DFT results

* LaAg2Si2 [I4/mmm]: r2SCAN meta-GGA average volume per atom 19.8 Å³/atom; vs measured: volume = 19.63 Å³/atom (diffraction)